one Mo atom coadsorbed with 0.25 monolayer of S on Co(0001) by RPBE (remark: the same calculation in r2SCAN+rVV10 missed its lab check on metal adatoms; the added element's arrangement is assumed) => adsorption energy from the free atom (negative if bound) -4.615 eV
single tantalum atom on the (110) face of tungsten by PBEsol (remark: the same calculation in r2SCAN+rVV10 missed its lab check on barriers) => hopping diffusion barrier in the easiest direction 0.750 eV
the reaction acac* → CH3C(O)CC(CH3)O* + H* on Mo(110), acac: acetylacetonate by harmonic transition-state theory on optB88-vdW//rev-vdW-DF2 (remark: the same calculation in rev-vdW-DF2 missed its lab check on barriers) => log10 of the forward rate constant in s⁻¹ (200 °C) 8.1, log10 of the forward rate constant in s⁻¹ (300 °C) 9.0, log10 of the forward rate constant in s⁻¹ (400 °C) 9.6, log10 of the backward rate constant in s⁻¹ (300 °C, per site at unit coverages) 3.3
single titanium atom on the (111) face of nickel by transition-state theory on RPBE (remark: the same calculation in r2SCAN+rVV10 missed its lab check on barriers; only a scale, as the barrier is under 3 kT) => rate per path of hopping in the easiest direction (250 °C) 2e+11 s⁻¹, rate per path of hopping in the easiest direction (400 °C) 3.7e+11 s⁻¹
Si40O40N18C10H14 model of amorphous SiOCN with 11 at.% hydrogen, one NH3 molecule, site of lowest insertion energy in one supercell, nearest atom of the unperturbed glass 2.25 Å from its center, tightest contact H–O 2.10 Å, thermal motion neglected by r2SCAN+rVV10 (remark: the glass is a bond-switching model) => harmonic wavenumber of the guest with the glass held still (7th highest mode) 410 cm-1, harmonic wavenumber of the guest with the glass held still (8th highest mode) 330 cm-1, harmonic wavenumber of the guest with the glass held still (9th highest mode) 160 cm-1, harmonic wavenumber of the guest with the glass held still (10th highest mode) 120 cm-1, harmonic wavenumber of the guest with the glass held still (11th highest mode) 100 cm-1
rearranged form of bare β-Ga2O3(010), after replacing 2.9 O per nm² by 2 F each, reaction O(surface) + 2 HF(g) → 2 F(surface) + H2O(g), 1.37 nm² cell by RPA@PBEsol//r2SCAN+rVV10 (remark: not checked against measurements; a rebuilt layer, which a real surface needn't reach) => mean reaction energy (from zero up to this coverage) -2.15 eV
ScNi2Si2 (I4/mmm) by HSE06 (remark: not checked against measurements) => Fermi surface area summed over both spins 33.5 Å⁻², mean Fermi velocity 6.51 ×10⁵ m/s, density of states at the Fermi level 0.491 states/(eV atom)
reaction chain-C6* → CCCCC* + C* on Si-terminated tetragonal WSi2(112), chain-C6: a chain of bare carbon atoms by rev-vdW-DF2 (remark: this method missed its lab check; the surface itself rearranges; only an estimate, as no saddle converged) => activation barrier from the adsorbed reactant 1.85 eV
two-atom system of uncharged Fe and Ag in free space, ΔE = E_pair − ΣE_atom, lowest electronic state identified by scalar-relativistic ωB97M-V (remark: not checked against measurements) => interaction energy (1.3 Å apart) 35.63 eV, interaction energy (1.4 Å apart) 23.64 eV, interaction energy (1.5 Å apart) 15.15 eV, interaction energy (1.6 Å apart) 9.583 eV, interaction energy (1.8 Å apart) 3.511 eV, interaction energy (2 Å apart) 0.692 eV
amorphous InGaZnO4, Zn atom (bonded to 4 O at 1.88 to 2.20 Å), melt-quench model no. 5, without defects by LAK on r2SCAN geometries (remark: such values missed their lab check; a learned potential made the glass) => quadrupole coupling C_Q of ⁶⁷Zn 33.9 MHz
amorphous HfO2 on amorphous InGa3Zn2O8, O vacancy (charge 0; 2.5 Å into the amorphous InGa3Zn2O8 from the interface; nearest its centre are Zn at 1.6 Å, In at 1.6 Å and Ga at 2.1 Å) in a stack by PBEsol on HSE06 geometries (remark: atoms' shifts narrowly missed their lab check; one small model of the interface) => initial-state O 1s binding-energy shift caused by the defect (mean over 2 atoms 2.8 Å from the defect's centre, the higher in value of 2 sorts there) 0.28 eV, initial-state O 1s binding-energy shift caused by the defect (mean over 2 atoms 2.9 Å from the defect's centre) 0.18 eV, initial-state O 1s binding-energy shift caused by the defect (one atom 3.0 Å from the defect's centre, the lower in value of 2 sorts there) 0.04 eV, initial-state O 1s binding-energy shift caused by the defect (one atom 3.0 Å from the defect's centre, the higher in value of 2 sorts there) 0.20 eV, initial-state O 1s binding-energy shift caused by the defect (one atom 3.3 Å from the defect's centre) 0.13 eV, initial-state Zn 2p binding-energy shift caused by the defect (one atom 3.4 Å from the defect's centre, the lower in value of 2 sorts there) 0.06 eV
amorphous indium-gallium oxide (1:5 In:Ga), Ga atom (bonded to 4 O at 1.81 to 1.90 Å), melt-quench model no. 1, without defects by r2SCAN with semicore states (remark: such values missed their lab check; a learned potential made the glass) => quadrupole coupling C_Q of ⁷¹Ga 23.3 MHz
gas-phase reaction AlHBr2 → AlBr + HBr by r2SCAN+rVV10//PBE0-D3(BJ) (remark: the same calculation in ωB97M-V missed its lab check on main-group barriers) => activation enthalpy at 298 K (one step) 250.2 kJ/mol
an intermediate of the gas-phase ligand exchange RhCl3 + BH3 → RhHCl2 + BH2Cl, singlet, with both the old and the new bonds by r2SCAN-D4//ωB97X-D3(BJ) (remark: not checked against measurements; a ground state's spin is unsure) => enthalpy at 298 K relative to the separated reactants -146.8 kJ/mol
gas-phase dissociative electron attachment e⁻ + Co(MeCp) → Co + MeCp⁻ by ωB97M-V//ωB97X-D3(BJ) (remark: not checked against measurements; unsure, as CCSD(T) disagrees) => thermochemical threshold energy at 0 K 1.32 eV
Ru(0001), with a quarter layer of O in hcp hollows (2×2), O atom (in O2; bonded to O, and to 2 Ru of the surface) of reacted O3 (split into O (on Ru) and O2 (on Ru)), coverage 0.99 per nm² by RPBE ΔSCF on r2SCAN+rVV10 geometries (remark: other products may be lower) => core-level O 1s binding energy (from the Fermi level, calibrated to one measured line) 531.29 eV
(101)-oriented alpha-cristobalite SiO2 with 4.9 Q3 Si-OH surface sites per nm², band of the Si-O stretch of O bonded to Hf and Si (mixed with the Hf-O stretch of O bonded to Hf and Si; one mode per cell) at the reacting site before the step Hf-O-H* + SiCl4 → Hf-O-SiCl3* + HCl (earlier: HfCl4 binds at O-H and loses Cl as HCl, then H2O replaces the grafted group's Cl with OH, releasing HCl (three times)), cell covering 1.6 square nanometres by r2SCAN+rVV10 (remark: not checked against measurements) => infrared intensity (per cell, field normal to the surface) 380 km/mol
Au (Fm-3m), interstitial O by PBEsol (remark: not checked against measurements) => formation energy relative to that of O's most stable site 0.00 eV
cubic Cu2TiAl (Fm-3m) by PBEsol => lattice constant a 5.9572 Å; vs expt.: a = 6.024 Å
Al(acac)(CH3)2 adsorbed on Rh(211), acac: acetylacetonate by RPBE//rev-vdW-DF2 (remark: the same calculation in rev-vdW-DF2 missed its lab check; some starts fell apart, so it may be short-lived) => adsorption energy (negative if bound) 0.19 eV, formation energy (against Al(s), CH4(g), H2O(g) and H2(g)) 5.99 eV
wurtzite GaN (P63mc), interstitial hydrogen atom adjacent to oxygen substituting for nitrogen, charge 0, Cs symmetry, local vibrational mode: the 3rd highest of 4 by PBEsol at r2SCAN's lattice => harmonic wavenumber 1070 cm-1
gaseous NiH(EtCp) by PW6B95-D3(BJ)//ωB97X-D3(BJ) (remark: the singlet is spin-contaminated, so the true gap may be twice this) => energy of the singlet relative to the triplet 33.9 kJ/mol
Pca2_1 ZrO2 (011) slab in vacuum (4 cation layers), P ∥ c, OH⁻(ads) on the P+ face and H⁺(ads) on the P− face, 1 of each per 38 Å² cell by r2SCAN+rVV10 (remark: not checked against measurements) => mean cation Bader charge in cation layer 1 (counted from the polarization's positive face) 2.63 e, mean cation Bader charge in cation layer 2 (counted from the polarization's positive face) 2.65 e, mean cation Bader charge in cation layer 3 (counted from the polarization's positive face) 2.68 e, mean cation Bader charge in cation layer 4 (counted from the polarization's positive face) 2.61 e
the gas-phase ion-pair formation e⁻ + BFCl2 → BFCl⁺ + Cl⁻ + e⁻ by ωB97M-V//ωB97X-D3(BJ) (remark: not checked against measurements) => thermochemical threshold energy at 0 K 9.39 eV